Computed values

At the vdW-DF-C09 level, CaH2 in Fm-3m (at 4.5 GPa) (remark: without LO-TO splitting) shows a top zone-centre optical mode of 1058 1/cm. At the PET-MAD-S 1.6 (machine-learned potential) level, zincblende HgSe in F-43m, no. 216 (-1.2% isotropic strain within the (111) plane) (remark: without LO-TO splitting) shows a top zone-centre optical mode of 115 1/cm. As measured, unstrained HgSe (F-43m) has a highest zone-centre phonon of 132 cm⁻¹ (far-infrared reflectivity). According to r2SCAN, a two-dimensional crystal of zirconium tin selenide (ZrSnSe4) (in-plane strain: +6%, biaxial) (remark: without LO-TO splitting) has a top zone-centre optical mode of 222 1/cm. According to SevenNet-0 (machine-learned potential), trigonal cobalt ruthenium silicide (Co2RuSi6) in P-3m1, no. 164 (remark: without LO-TO splitting) has a top zone-centre optical mode of 369 1/cm. According to PET-MAD-S 1.6 (machine-learned potential), orthorhombic InGaPSb in Pmm2, no. 25 (+1.6% biaxial strain parallel to (010), zero out-of-plane strain) (remark: without LO-TO splitting) has a top zone-centre optical mode of 291 1/cm. At the PET-OMAD-S (machine-learned potential) level, orthorhombic cadmium mercury magnesium selenide (CdHgMg2Se4) in Pmm2, no. 25 (sheared by +4.5% between the [010] and [100] axes) (remark: without LO-TO splitting) shows a top zone-centre optical mode of 277 1/cm. At the PBEsol level, scotlandite (PbSO3) (remark: without LO-TO splitting) shows a top zone-centre optical mode of 903 1/cm. In experiments on PbSO3 (P21/m), the highest zone-centre phonon is 935 cm⁻¹ (Raman). According to PET-MAD-S 1.6+D3(BJ) (machine-learned potential), rhombohedral lead tin phosphide (PbSnP2) in R3m, no. 160 (+4.5% biaxial strain parallel to (0001), zero out-of-plane strain) (remark: without LO-TO splitting) has a top zone-centre optical mode of 360 1/cm. According to GFN1-xTB (tight binding), GeSi5 in P3m1 (at 1 GPa) (remark: without LO-TO splitting) has a top zone-centre optical mode of 455 1/cm. According to MACE-MPA-0 (machine-learned potential), orthorhombic beryllium cobalt oxide (BeCo2O3) in Imm2, no. 44 (remark: not the ground state; without LO-TO splitting) has a top zone-centre optical mode of 646 1/cm. At the LDA level, α-Ti in P6_3/mmc, no. 194 ([1-100] axis strained uniaxially by +0.5%) (remark: without LO-TO splitting) shows a top zone-centre optical mode of 203 1/cm. According to PET-OMat-S (machine-learned potential), monoclinic LuSbAs in C2, no. 5 (remark: without LO-TO splitting) has a top zone-centre optical mode of 210 1/cm.